Experiment gives Rb2Se5 (P212121) a volume of 32.22 Å³/atom (diffraction).
Task: estimate the PBE result for Rb2Se5 (space group P212121).
Answer: volume 35.8 Å³/atom